Calculated properties

[revTPSS] baryte (barium sulfate): isotropic shear modulus = 16.0 GPa, E_iso = 43.7 GPa, ν (polycrystalline) = 0.363, C11 = 89.9 GPa, C12 = 44.1 GPa, C13 = 33.4 GPa; vs expt.: shear modulus 22.8 GPa (barite, 298 K, Voigt-Reuss-Hill average), Young's modulus 57.8 GPa (barite, polycrystal, natural massive barite), Poisson's ratio 0.33 (barite)
[RPBE] wurtzite CdSe (P63mc): isotropic shear modulus = 14.4 GPa, E_iso = 38.5 GPa, ν (polycrystalline) = 0.336, C11 = 59.4 GPa, C12 = 31.9 GPa, C13 = 25.5 GPa; vs expt.: shear modulus 15 GPa (polycrystal, 298 K), Young's modulus 50 GPa, Poisson's ratio 0.38 (polycrystal, 295 K, from pulse-echo speeds of sound), C11 74.9 GPa (single crystal, 300 K), C12 45.2 GPa, C13 38.9 GPa
[r²SCAN+rVV10] half-Heusler HfCoSb (F-43m, cubic): isotropic shear modulus = 93.9 GPa, E_iso = 235 GPa, ν (polycrystalline) = 0.251, C11 = 310 GPa, C12 = 81.4 GPa, C13 = 81.4 GPa; vs expt.: Young's modulus 192 GPa (half-Heusler, polycrystal, PEM)
[BLYP] chalcopyrite AgGaS2 (I-42d): isotropic shear modulus = 21.5 GPa, E_iso = 56.4 GPa, ν (polycrystalline) = 0.314, C11 = 71.1 GPa, C12 = 41.2 GPa, C13 = 41.6 GPa; vs expt.: shear modulus 19 GPa, Young's modulus 52 GPa, Poisson's ratio 0.37, C11 86.5 GPa (chalcopyrite), C12 58.4 GPa (tetragonal, single crystal, 298 K), C13 59.2 GPa (tetragonal, single crystal, 298 K)
[AM05] C15 HfV₂ (Fd-3m, cubic): isotropic shear modulus = 2.53 GPa, E_iso = 7.54 GPa, ν (polycrystalline) = 0.492, C11 = 160 GPa, C12 = 152 GPa, C13 = 152 GPa; vs expt.: Poisson's ratio 0.37 (300 K, ultrasonic), C11 128 GPa (Laves C15, 200 K), C12 102 GPa (Laves C15, 200 K)
[RPBE] Cr (Im-3m): isotropic shear modulus = 120 GPa, E_iso = 279 GPa, ν (polycrystalline) = 0.166, C11 = 367 GPa, C12 = 24.8 GPa, C13 = 24.8 GPa; vs expt.: shear modulus 117 GPa (bcc), Young's modulus 279 GPa (293 K), Poisson's ratio 0.21 (293 K), C11 348 GPa (bcc), C12 67.8 GPa (single crystal, 300 K)
[HSEsol] TbPO4 (I41/amd): isotropic shear modulus = 66.2 GPa, E_iso = 175 GPa, ν (polycrystalline) = 0.318, C11 = 298 GPa, C12 = 33.0 GPa, C13 = 105 GPa
[OFR2] rock-salt zirconium nitride (Fm-3m, cubic): isotropic shear modulus = 158 GPa, E_iso = 394 GPa, ν (polycrystalline) = 0.243, C11 = 561 GPa, C12 = 102 GPa, C13 = 102 GPa; vs expt.: shear modulus 160 GPa, Young's modulus 510 GPa (fcc), Poisson's ratio 0.22 (sound velocity), C11 471 GPa (295 K, neutron scattering), C12 88 GPa (295 K, neutron scattering)
[revPBE] diamond-cubic Ge (Fd-3m): isotropic shear modulus = 44.4 GPa, E_iso = 105 GPa, ν (polycrystalline) = 0.184, C11 = 99.6 GPa, C12 = 33.4 GPa, C13 = 33.4 GPa; vs expt.: shear modulus 54.8 GPa, Young's modulus 132 GPa, Poisson's ratio 0.279, C11 124 GPa (diamond, 298 K, ultrasound), C12 48 GPa (cubic, single crystal, 298 K)
[BLYP] half-Heusler LaPdBi: isotropic shear modulus = 26.0 GPa, E_iso = 68.1 GPa, ν (polycrystalline) = 0.311, C11 = 99.9 GPa, C12 = 40.1 GPa, C13 = 40.1 GPa; vs expt.: Young's modulus 83 GPa (half-Heusler, polycrystal, PEM)
[rVV10] rhombohedral boron carbide (R-3m, rhombohedral): isotropic shear modulus = 182 GPa, E_iso = 429 GPa, ν (polycrystalline) = 0.182, C11 = 501 GPa, C12 = 105 GPa, C13 = 71.1 GPa; vs expt.: shear modulus 190 GPa (300 K), Young's modulus 441 GPa (298 K), Poisson's ratio 0.207 (B4C type)
[LAK] beryllium (P6₃/mmc, hexagonal): isotropic shear modulus = 172 GPa, E_iso = 355 GPa, ν (polycrystalline) = 0.0335, C11 = 335 GPa, C12 = 26.2 GPa, C13 = 4.4 GPa; vs expt.: shear modulus 140 GPa (293 K), Young's modulus 290 GPa (293 K), Poisson's ratio 0.032 (polycrystal, 295 K), C11 292.3 GPa (hcp, single crystal, 298 K), C12 26.7 GPa (hcp, single crystal, 298 K), C13 14 GPa (hcp, single crystal)
[r²SCAN+D3] alpha-dysprosium: isotropic shear modulus = 30.0 GPa, E_iso = 72.9 GPa, ν (polycrystalline) = 0.215, C11 = 86.1 GPa, C12 = 29.0 GPa, C13 = 16.4 GPa; vs expt.: shear modulus 25.4 GPa (low reliability), Young's modulus 61.4 GPa (CRC handbook value), Poisson's ratio 0.243 (hcp), C11 74.66 GPa (α, hcp, single crystal, 298 K, adiabatic), C12 26.16 GPa (α, hcp, single crystal, 298 K, adiabatic), C13 21.8 GPa (hexagonal, single crystal, 298 K)
[optB88-vdW] dinickel silicide (Pnma, orthorhombic): isotropic shear modulus = 53.0 GPa, E_iso = 145 GPa, ν (polycrystalline) = 0.367, C11 = 183 GPa, C12 = 152 GPa, C13 = 144 GPa; vs expt.: Young's modulus 160.88 GPa
[r²SCAN0] Mn5Si3O12 (Ia-3d): isotropic shear modulus = 64.4 GPa, E_iso = 171 GPa, ν (polycrystalline) = 0.327
[PBE+D3] cubic hafnium(IV) nitride (I-43d, cubic): isotropic shear modulus = 139 GPa, E_iso = 349 GPa, ν (polycrystalline) = 0.255, C11 = 438 GPa, C12 = 137 GPa, C13 = 137 GPa